DFT results

PBEsol run on Mg4AgPd3Sb4 (P-43m) finished: speed of sound (shear waves, polycrystal) = 2.178 km/s, elastic Debye temperature θ_D = 263.6 K
PET-OMAD-S (machine-learned potential) run on hexagonal hafnium diboride, at a pressure of 5 GPa finished: V/N = 9.5 Å³ per atom; vs measured: HfB2 (P6/mmm) at ambient pressure: volume 9.90 Å³/atom (diffraction)